[optB86b-vdW] CsCl-type LaMg: lattice constant a = 3.931 Å [measured: a = 3.965 Å (CsCl type, 298 K)]
[vdW-DF2] La4Cu6MnS10 [P-1]: spin moment of Mn = 4.21 μB
[r2SCANh] half-Heusler niobium iron antimonide: energy of formation = -0.1 eV per atom
[r2SCAN+rVV10] orthorhombic BaZn2As2: volume = 23 Å³ per atom [measured: volume 23.19 Å³/atom (diffraction)]